Computed values

## cubic SrTiO3 in Pm-3m, -2.4% uniaxial strain along [110]
PBEsol results
computed electronic band gap: 1.73 eV
experimental value: unstrained SrTiO3 (cubic perovskite, Pm-3m): band gap = 3.2 eV

## PtCo2Nb in P4/mmm, No. 123, with the lattice vectors of NbCo2Ni
PBEsol results
magnetic moment per atom: 0.14 μB/atom

## SnTiS4 in P3m1, No. 156, uniaxial [11-20] strain of -2.25%, laterally clamped
vdW-DF-C09 results
remark: doubtful: the gap is so narrow that the bands may be inverted
electron effective mass m*: 0.65 m0

## alpha-quartz GeO2
GW (G0W0@PBE) results
computed minimum direct energy gap: 5.909 eV
experimental value: band gap = 6.6 eV (hexagonal, quartz type)

## CdSnO3 in R32, +3% biaxial strain in the (0001) plane
PBEsol results
cell length a: 5.734 Å
unit-cell edge length c: 14.00 Å
mass density: 6.978 g/cc
⟨d_NN⟩: 2.134 Å
shortest center-to-vertex distance in the Cd coordination polyhedron: 2.230 Å
maximum distance from Cd to its first-shell neighbors: 2.515 Å
experimental value: unstrained CdSnO3 (perovskite type, Pnma): density = 7.615 g/cm³ (X-ray cell volume)

## delafossite CuAlO2 in R-3m, +2.4% biaxial strain in the (0001) plane
PBE results
remark: without LO-TO splitting
top zone-centre optical mode: 716 cm⁻¹
experimental value: unstrained CuAlO2 (rhombohedral delafossite, R-3m): highest zone-centre phonon = 767.2 cm⁻¹ (Raman spectroscopy)

## ordered Hf0.5Ti0.5VO4 in Imm2, No. 44
PW91 results
electronic DOS in a window of about ±0.4 eV centered on the Fermi energy: 0.345 states/eV per atom
spin polarization around the Fermi energy: 80.20 %
maximum site-projected spin moment: 0.983 μB

## VO2 in I4/mmm, No. 139, opposite spins on successive (001) layers
PBE results
electronic DOS in a window of about ±0.4 eV centered on the Fermi energy: 0.661 states/eV per atom
maximum site-projected spin moment: 0.427 μB
relative energy vs. FM start: 72.39 meV per V atom

## ZnCdGe2O6 in R3
MACE-MPA-0 (machine-learned potential) results
elastic modulus C44: 18.55 GPa
Poisson's ratio ν_H in the Hill approximation: 0.307
polycrystalline longitudinal sound velocity: 4.964 km/s
polycrystalline shear wave velocity: 2.619 km/s
Debye temperature derived from elastic moduli: 390.2 K

## TaLuO4 in P2/c, No. 13
SevenNet-0+D3(BJ) (machine-learned potential) results
heat of formation: -3.39 eV per atom

## ZnBeSeTe in P3m1, No. 156
PET-MAD-S 1.6 (machine-learned potential) results
lowest q = 0 optical phonon frequency ν_opt (minus sign if imaginary): 66.39 cm⁻¹

## ordered In0.5Al0.25Ga0.25Sb in Pm, No. 6
PET-OMat-S (machine-learned potential) results
heat of formation: -0.11 eV per atom

## SiO2 in P6322, No. 182
PBE results
remark: doubtful
hole eff. mass (directional harmonic avg.): 1.686 m0

## NaCuTaNbO6 in R3
LDA+U results
computed electronic band gap: 1.34 eV

## ordered InP0.25As0.75 in Amm2, No. 38
GFN1-xTB (tight binding) results
remark: without LO-TO splitting
top zone-centre optical mode: 321 cm⁻¹

## HfZrTi2O8 in C222, -2% uniaxial strain along [010]
PBEsol results
volume per atom: 12.6 A^3/atom